First-principles data

r2SCAN predicts that MnRbTe2 (space group I-4m2) has a cell volume per atom of 35.5 Å^3/atom.
PBEsol gives Li2S4SnSr (space group I-42m) a cell volume per atom of 21.6 Å^3/atom. In the lab, it shows a volume of 21.94 Å³/atom (296 K, diffraction).
r2SCAN gives AgLi5Si2 (space group P-4m2) a cell volume per atom of 14.4 Å^3/atom.
r2SCAN predicts that BeMo3Re3Si2 (space group P-62m) has a cell volume per atom of 13.5 Å^3/atom.
r2SCAN gives CsTlF3 (space group R-3) a cell volume per atom of 21.8 Å^3/atom.
r²SCAN+rVV10 predicts that Ba2GeI6 (space group P31m) has a cell volume per atom of 39.0 Å^3/atom.
PBE predicts that PtTc2 (space group R-3m) has a cell volume per atom of 14.8 Å^3/atom.
r2SCAN gives P2Ru2Y (space group I4/mmm) a cell volume per atom of 15.6 Å^3/atom.
r²SCAN+rVV10 gives AuCl3Cs4 (space group P4/mmm) a cell volume per atom of 34.9 Å^3/atom.
r2SCAN gives Ag2Br4Pb (space group Cmmm) a cell volume per atom of 28.9 Å^3/atom.
r2SCAN gives BaSnZn (space group P6_3/mmc) a cell volume per atom of 31.7 Å^3/atom. In experiments on it, the volume is 31.37 Å³/atom (diffraction).
r2SCAN predicts that GeLi2MgO4 (space group Pmn2_1) has a cell volume per atom of 10.8 Å^3/atom.
r2SCAN gives Cs2O3Ti (space group Cmce) a cell volume per atom of 22.7 Å^3/atom.
r²SCAN+rVV10 predicts that Br2Mo4O11 (space group C2) has a cell volume per atom of 16.6 Å^3/atom.
PBEsol gives MgAg2Sb (space group Cmcm) a cell volume per atom of 20.1 Å^3/atom.
r2SCAN gives As4K5 (space group C2/m) a cell volume per atom of 32.2 Å^3/atom.
r2SCAN predicts that Ga3Li (space group I4/mmm) (no spin) has a cell volume per atom of 16.1 Å^3/atom.
r²SCAN+U predicts that Bi2NiO6Ti (space group P2_1/c) has a cell volume per atom of 12.0 Å^3/atom.
PBEsol predicts that CsAu3 (space group P63/mmc) has a cell volume per atom of 29.3 Å^3/atom.
r2SCAN gives galena (PbS) (space group Fm-3m) a cell volume per atom of 26.7 Å^3/atom. When PbS (Fm-3m) is measured, the volume is 26.06 Å³/atom (250 K, diffraction).
r2SCAN gives SrGeTeS (space group P21/m) a cell volume per atom of 28.1 Å^3/atom.
r2SCAN predicts that KLiNb2O6 (space group R3) has a cell volume per atom of 12.5 Å^3/atom.
r2SCAN gives Hg2MgY (space group Fm-3m) a cell volume per atom of 22.6 Å^3/atom.
r2SCAN predicts that FeNbSi (space group Pnma) has a cell volume per atom of 13.9 Å^3/atom.